## InBiS2 (P-6m2), at 3 GPa
AM05 results
mean atomic volume: 26 Å3/atom

## Hg4SnSe5 (I4/mmm)
PET-OMat-S (machine-learned potential) results
mean atomic volume: 25 Å3/atom

## PdSeS (Pca21, No. 29)
rVV10 results
mean atomic volume: 21 Å3/atom

## orthorhombic tridymite (silicon dioxide) (C2221, No. 20)
PET-MAD-S 1.6 (machine-learned potential) results
mean atomic volume: 15 Å3/atom
experiment: volume 15.08 Å³/atom (diffraction)

## PbSi3C2Ge2 (Cmm2, No. 35)
r2SCAN results
mean atomic volume: 17 Å3/atom

## Sr4Co2O7 (Cmce)
PBE+U results
mean atomic volume: 14 Å3/atom

## aluminium oxide (R-3, No. 148), (0001) biaxial strain, ε = -1.5%
SevenNet-0 (machine-learned potential) results
mean atomic volume: 9 Å3/atom
experiment: unstrained Al2O3 (R-3c): volume 8.47 Å³/atom (diffraction)

## Sn2InCu3Ag2 (Pm, No. 6), at p = 1.5 GPa
PET-OMAD-S (machine-learned potential) results
mean atomic volume: 17 Å3/atom